Computed values

According to r2SCANh, Mg3BN3 [P4/mmm] (at 16 GPa) has a volume of 10 Å³/atom. Experimentally, Mg3BN3 (P63/mmc) at ambient pressure has a volume of 12.46 Å³/atom (diffraction).
According to PET-MAD-S 1.6 (machine-learned potential), copper(I) tetracyanoborate [P-43m, #215] ((001) biaxial strain, ε = -0.8%) has a volume of 16 Å³/atom.
At the r2SCAN level, Ta2NbCo6Cu3 [Immm, #71] shows a volume of 12 Å³/atom.
At the optB88-vdW level, Li2PbSSe2 [Cmc21, #36] shows a volume of 26 Å³/atom.
According to SevenNet-l3i5 (machine-learned potential), K2PF5 [I4mm] has a volume of 18 Å³/atom.
At the EAM (force field) level, L10 AuCu [P4/mmm] (-1.6% uniaxial strain along [001]) shows a volume of 14 Å³/atom. When unstrained AuCu (P4/mmm) is measured, the volume is 14.39 Å³/atom (diffraction).
According to r2SCAN, ScTi2N [Cmmm, #65] has a volume of 15 Å³/atom.
According to PBEsol, MgSc4Zr [P4/mmm] has a volume of 23 Å³/atom.